Simulation summary

Formula; Space group; System; experimental value; Theory; Remark; Result
ZrAl4GeS10; Amm2; biaxial ε∥ = -0.5%, (100) plane; -; DFT (r2SCAN); -; "hole effective mass mh* harmonically averaged over directions 0.570 m_e; E_strained − E_unstrained 0.486 meV atom⁻¹; mean in-plane stress σ∥ (positive = tensile) -0.679 GPa"
Pb4SSeTe2; Imma; 62% unlike-species pairs, Imma ordering; -; PET-OMat-S (machine-learned potential); -; "Γ-point frequency of the computational cell's topmost phonon branch 148.3 1/cm; energy difference ΔE with respect to the Cmmm ordered configuration -8.928 meV atom⁻¹"
ordered In0.5Al0.5Te; R-3m; -; -; PET-OMAD-S (machine-learned potential); -; B0 43 GPa
Ni7Cr; P4/mmm; -; -; MEAM (force field); -; cell volume per atom 11.0 Å3/atom
C46H26Br6N8O12; P-1; at a pressure of 2 GPa; -; DD-r2SCANH; -; computed direct band gap 3.094 eV
Rb2TeO2F4; I4/m; -; -; DFT (r2SCAN); -; computed direct band gap 4.013 eV
Nb2P; Pnma; -; -; AM05; -; D(E) averaged from about 0.4 eV below to about 0.4 eV above EF 0.603 states/eV per atom
Mn2PbF6; P-31m; -; -; DFT-PBEsol; -; maximum local spin moment 4.540 Bohr magnetons
C7H4NiO2S7; C2/c; at a pressure of 4 GPa; -; HSE06+D3(BJ); without LO-TO splitting; top zone-centre optical mode 3189 1/cm
PbPd7; Fm-3m; -; -; DFT (r2SCAN); -; "a-axis lattice constant 7.975 Å; crystal density 12.47 g/cm^3; average nearest-neighbor distance 2.820 Å; minimum first-shell distance around Pb 2.820 Å; maximum distance from Pb to its first-shell neighbors 2.820 Å"
NbMo2C2; R-3m; -; -; SevenNet-l3i5 (machine-learned potential); -; cell volume per atom 12.2 Å3/atom
VNbK2S4; P-6m2; -; -; DFT (LDA); -; E_f -1.32 eV/atom
BiCdCsBr6; P-31c; -; -; PET-MAD-S 1.6 (machine-learned potential); -; cell volume per atom 41.7 Å3/atom
Ir8Fe; I4/mmm; biaxial ε∥ = +1%, (001) plane; -; DFT (r2SCAN); doubtful; E_strained − E_unstrained 4.896 meV atom⁻¹
ordered SrSn0.75Si0.25; Pmm2; uniaxial [001] strain of +1.5%; -; DFT (LDA); -; computed band-gap energy 0.00 eV
Ni4CaSrF12; C2/m; -; -; hybrid DFT (HSE06); -; net spin moment 0.44 μB per atom
C14H24Pb2; C2/m; -; -; PET-MAD-S 1.6+D3(BJ) (machine-learned potential); -; "G_Hill 3.98 GPa; VRH Young's modulus 10.46 GPa; polycrystalline Poisson's ratio ν (Hill average) 0.314"
Al3Cu5Ir4; P3m1; -; -; DFT (r2SCAN); -; "crystal density 12.27 g/cm^3; average nearest-neighbor distance 2.502 Å; a-axis lattice constant 4.214 Å; lattice parameter c 10.27 Å; average distance from the Ir site to the atoms in its nearest-neighbour shell 2.737 Å"
Cr2LaSi2; I4/mmm; -; -; TASK; not the ground state; "D(E) averaged from about 0.2 eV below to about 0.2 eV above EF 0.483 states/eV per atom; maximum local spin moment 3.222 Bohr magnetons"
Ba3AsClBr2; P4/mmm; -; -; r2SCAN+rVV10; -; computed direct band gap 1.147 eV
Mo4Pd5Pt3; C2; -; -; DFT (r2SCAN); -; D(E) averaged from about 0.4 eV below to about 0.4 eV above EF 0.614 states/eV per atom
Cu2HgSnTe4; I-4; -; -; PET-MAD-S 1.6 (machine-learned potential); -; cell volume per atom 30.4 Å3/atom
Pb7Se3Te4; R-3m; R-3m order with 29% unlike pairs; -; MS2; doubtful: it includes the strain energy of another functional's geometry; E_f -0.43 eV/atom
palladium monogermanide (PdGe); P63/mmc; -; PdGe (Pnma): volume 15.75 Å³/atom (diffraction); hybrid DFT (HSE06); -; cell volume per atom 16.7 Å3/atom
Sn4Si3; R3m; -; -; DFT (r2SCAN); -; cell volume per atom 28.3 Å3/atom
AlWO4; C2/m; biaxial ε∥ = +2%, (100) plane; -; DFT (LDA); doubtful; hole effective mass mh* harmonically averaged over directions 6.311 m_e
ZrTe3Se; Ama2; -; -; DFT (r2SCAN); -; "D(E) averaged from about 0.2 eV below to about 0.2 eV above EF 0.166 states/eV per atom; G_Hill 24.06 GPa; VRH Young's modulus 57.34 GPa; polycrystalline Poisson's ratio ν (Hill average) 0.191; polycrystalline longitudinal elastic wave velocity vl 3.252 km/s; isotropic aggregate VS 2.009 km/s"
ZrVCN; R3m; uniaxial [0001] strain of -0.5%; -; DFT (r2SCAN); -; strain averaged over the two transverse directions 0.127 %
Zr3MgAs; Pm-3m; -; -; SCAN; -; E_f -0.12 eV/atom
rock-salt ZnS; Fm-3m; -2.4% biaxial strain in the (001) plane, other dimensions held; -; DFT-PBEsol; -; "D(E) averaged from about 0.2 eV below to about 0.2 eV above EF 0.212 states/eV per atom; average Fermi velocity 3.843 10⁵ m/s; E_strained − E_unstrained 14.97 meV atom⁻¹; mean in-plane stress σ∥ (positive = tensile) -6.404 GPa"
Ta2Mo2S5Te3; P3m1; -; -; r2SCAN+rVV10; doubtful: the run may have ended in a false, metastable or unconverged electronic or spin state; "D(E) averaged from about 0.4 eV below to about 0.4 eV above EF 0.363 states/eV per atom; electron spin polarization in an energy window around EF -5.03 %"
Al2Ga3In2P7; R3m; -; -; DFT-PBEsol; -; hole effective mass mh* harmonically averaged over directions 0.281 m_e